At the r2SCAN level, tetragonal LiAg2PO4 (space group I-4) shows a volume of 12.2 Å³ per atom.

At the r2SCAN level, orthorhombic SnPb4Se5 (space group Immm) shows a volume of 29.1 Å³ per atom.

According to PET-OMAD-S+D3(BJ) (machine-learned potential), monoclinic CdMg2Se3 (space group Cc) has a volume of 25.9 Å³ per atom.

At the PET-MAD-S 1.6 (machine-learned potential) level, CsIBrF (space group I4/mmm) shows a volume of 35.9 Å³ per atom.

At the MACE-MPA-0 (machine-learned potential) level, monoclinic Si4CSn3 (space group Cm) shows a volume of 21.2 Å³ per atom.

According to PET-MAD-S 1.6 (machine-learned potential), Rh3Al4 (space group C2/m) has a volume of 14.6 Å³ per atom.

According to r2SCAN, cubic AuSc (space group Pm-3m) has a volume of 19.3 Å³ per atom. In experiments on AuSc (Pm-3m), the volume is 19.14 Å³/atom (diffraction).

According to LDA, hexagonal Ru2Mo (space group P63/mmc) has a volume of 13.7 Å³ per atom.

According to PBEsol, monoclinic ZrIn2F6 (space group C2/m) (remark: doubtful: it relaxed to a cell whose proportions differ from the given one's by over 8%) has a volume of 19.1 Å³ per atom.

According to SevenNet-l3i5 (machine-learned potential), tetragonal Ni4PtFe4Mn (space group P4mm) (remark: doubtful: it relaxed to a cell whose proportions differ from the given one's by over 8%) has a volume of 11.8 Å³ per atom.

At the HSE06 level, triclinic CaBa2B2Se3S3 (space group P1) shows a volume of 26.0 Å³ per atom.

According to PET-OMat-S (machine-learned potential), triclinic Pt5NiPd2Fe2 (space group P1) has a volume of 14.5 Å³ per atom.

According to N12, cubic RhYSb (space group F-43m) has a volume of 22.3 Å³ per atom.

At the PBEsol level, cubic AlCuAuMn (space group F-43m) shows a volume of 14.1 Å³ per atom.

According to PET-OMat-S (machine-learned potential), monoclinic NiCoSi2 (space group P21) has a volume of 11.1 Å³ per atom.

According to MACE-MPA-0+D3(BJ) (machine-learned potential), Lu2S3O (space group Cm) has a volume of 19.6 Å³ per atom.

At the r2SCAN level, bcc sodium shows a volume of 37.7 Å³ per atom. Experiment gives it a volume of 39.49 Å³/atom (293 K, diffraction).

At the PET-OMat-S (machine-learned potential) level, tetragonal Au3Mg2Ca (space group P4/mmm) shows a volume of 20.0 Å³ per atom.

At the HSEsol level, monoclinic Ni2Co6PtIr (space group Pm) shows a volume of 12.2 Å³ per atom.

According to SevenNet-0 (machine-learned potential), monoclinic SnPb3Te2Se2 (space group C2/m) has a volume of 32.1 Å³ per atom.

At the r2SCAN level, monoclinic Ga4AuAg3Zr2Mg4 (space group Pm) shows a volume of 19.0 Å³ per atom.

According to PBEsol, orthorhombic Hg3CdSe2S2 (space group Cmm2) has a volume of 27.0 Å³ per atom.

According to r2SCAN, monoclinic Al2In3N4As (space group Cm) has a volume of 15.7 Å³ per atom.

At the PET-OMat-S (machine-learned potential) level, triclinic In3Al9Rh4 (space group P1) shows a volume of 17.4 Å³ per atom.